{"compound": "chalcopyrite silver aluminium diselenide", "space_group": "No. 122", "system": "+1% uniaxial strain along [001], other dimensions held", "method": "HSE06", "calculated band gap [eV]": 2.30, "experimental value": "unstrained AgAlSe2 (I-42d): band gap = 2.55 eV"}
{"compound": "helium", "space_group": "No. 194", "method": "MS0", "calculated band gap [eV]": 18.31}
{"compound": "CHf4N2", "space_group": "No. 1", "system": "P1 order with 75% unlike pairs", "method": "HSE06", "calculated band gap [eV]": 0.00}
{"compound": "CrHfPd6", "space_group": "No. 123", "method": "PBEsol", "calculated band gap [eV]": 0.00}
{"compound": "La2N2Te2Ti", "space_group": "No. 139", "method": "SCAN+rVV10", "remark": "doubtful: the gap is so narrow that the bands may be crossed or inverted", "calculated band gap [eV]": 0.08}
{"compound": "Mg2Cu4SiGeS6Se2", "space_group": "Cm", "system": "at 5 GPa", "method": "LAK", "calculated band gap [eV]": 1.67}
{"compound": "CoCu3Nb4Ta4Ti4", "space_group": "No. 215", "method": "HSE06", "calculated band gap [eV]": 0.00}
{"compound": "B3CsS5", "space_group": "No. 1", "method": "r2SCAN", "calculated band gap [eV]": 2.79}
{"compound": "Ag2FeS4Sn", "space_group": "No. 42", "method": "HSE06", "calculated band gap [eV]": 1.45}
{"compound": "PtTi3", "space_group": "No. 63", "method": "HSE06", "remark": "doubtful: it relaxed to a cell whose proportions differ from the given one's by over 8%", "calculated band gap [eV]": 0.00, "experimental value": "PtTi3 (Pm-3n): band gap = 0 eV (a metal, no gap)"}
{"compound": "orthorhombic cadmium diphosphide", "system": "+2% biaxial strain in the (100) plane", "method": "HSE12", "calculated band gap [eV]": 2.28, "experimental value": "unstrained CdP2 (phase not stated): band gap = 2.02 eV"}
{"compound": "InRh2U2", "space_group": "No. 127", "method": "HSE06", "calculated band gap [eV]": 0.00, "experimental value": "band gap = 0 eV (a metal, no gap)"}
{"compound": "HfNbCrN3", "space_group": "C2/m", "method": "HSE06", "remark": "not the ground state", "calculated band gap [eV]": 0.00}
{"compound": "Br5HfITl2", "space_group": "No. 107", "method": "TASK", "calculated band gap [eV]": 3.58}
{"compound": "Nb4Ta5", "space_group": "No. 69", "system": "-2.25% uniaxial strain along [010]", "method": "HSE06", "calculated band gap [eV]": 0.00}
{"compound": "BiLuO6Sr2", "space_group": "No. 12", "system": "-0.8% biaxial strain in the (010) plane", "method": "r2SCAN", "calculated band gap [eV]": 2.40}
{"compound": "CoMoPt6", "space_group": "No. 123", "method": "HSE06", "remark": "not the ground state", "calculated band gap [eV]": 0.00}
{"compound": "Mn5B2", "space_group": "C2/c", "system": "+3% uniaxial strain along [010]", "method": "LDA", "remark": "doubtful", "calculated band gap [eV]": 0.00}
{"compound": "Al6CuMo2Ni", "space_group": "No. 38", "method": "LAK", "calculated band gap [eV]": 0.00}
{"compound": "vanadium(II) selenide", "space_group": "No. 194", "system": "+1.2% biaxial strain in the (10-10) plane", "method": "HSE06", "remark": "not the ground state", "calculated band gap [eV]": 1.32}
{"compound": "rutile tin(IV) oxide", "space_group": "No. 136", "method": "evGW@r2SCAN", "remark": "doubtful: differences from other cells or methods may come from unequal k-meshes, smearings or other settings", "calculated band gap [eV]": 3.60, "experimental value": "band gap = 3.47 eV (298 K)"}
{"compound": "VGa2", "space_group": "P6222", "method": "HSE06", "calculated band gap [eV]": 0.00}
{"compound": "CuF6Rb", "space_group": "No. 148", "system": "on the lattice of CsCuF6", "method": "B1WC", "calculated band gap [eV]": 2.37}
{"compound": "BrCl2IPdRb2", "space_group": "No. 38", "method": "WC", "calculated band gap [eV]": 1.14}